Calculated properties

Calculations on Cs2RbKCd4P4 (C2/m) (+1% biaxial strain in the (010) plane) with DFT-r2SCAN yield a volume of 31 Å³/atom.
Calculations on Cu3I2ClBr6 (C2/m, monoclinic) with SOGGA yield a volume of 25 Å³/atom.
Experimentally, unstrained Cr3Pt (Pm-3n) has a volume of 13.03 Å³/atom (diffraction). With r2SCAN-L, we obtain for A15 Cr3Pt ((111)-plane biaxial strain: +0.75%) a volume of 13 Å³/atom.
With rVV10, we obtain for CH3SiNO (Pnma, orthorhombic) ((001)-plane biaxial strain: +2%) a volume of 12 Å³/atom.
With rVV10, we obtain for C36H30S6 (P-1, triclinic) a volume of 11 Å³/atom.
With r2SCAN+rVV10, we obtain for Re2Co2Pd2GaAl (P-4m2, tetragonal) a volume of 13 Å³/atom.
Calculations on Li2BaSnSTeSe2 (Cm, monoclinic) with DFT-PBEsol yield a volume of 27 Å³/atom.
Measurements on C4H5BrN2O (P-1) at ambient pressure find a volume of 11.53 Å³/atom (293 K, diffraction). With r2SCAN+rVV10, we obtain for C4H5BrN2O (P-1, triclinic) (at 1 GPa) a volume of 10 Å³/atom.
With r2SCAN+rVV10, we obtain for Hf2TiNi4Ge4 (Immm, orthorhombic) (uniaxially strained by +1.6% along [010]) a volume of 14 Å³/atom.
Calculations on C10H6Br2AgI4N2 (P-1) (at 3 GPa) with r2SCAN+D3(BJ)-ATM yield a volume of 16 Å³/atom.
Calculations on SrCaSSe (R3m, rhombohedral) with DFT-HSE06 yield a volume of 27 Å³/atom.
Calculations on Cu4ZrSnO6 (Cm, monoclinic) with DFT-r2SCAN yield a volume of 13 Å³/atom.
When HgCN2 (P21/c) is measured, the volume is 15.25 Å³/atom (diffraction). With B3PW91, we obtain for HgCN2 (R-3m, rhombohedral) a volume of 14 Å³/atom.
With OFR2, we obtain for HfIr5Cd4 (P4/mmm, tetragonal) a volume of 16 Å³/atom.
With MACE-MPA-0 (machine-learned potential), we obtain for Ta2Ni2GeSi (Pmc21, orthorhombic) a volume of 14 Å³/atom.
With HSE06+D3, we obtain for Sb2Ga2SSe5 (Cm, monoclinic) (uniaxially strained by -1.5% along [001]) a volume of 24 Å³/atom.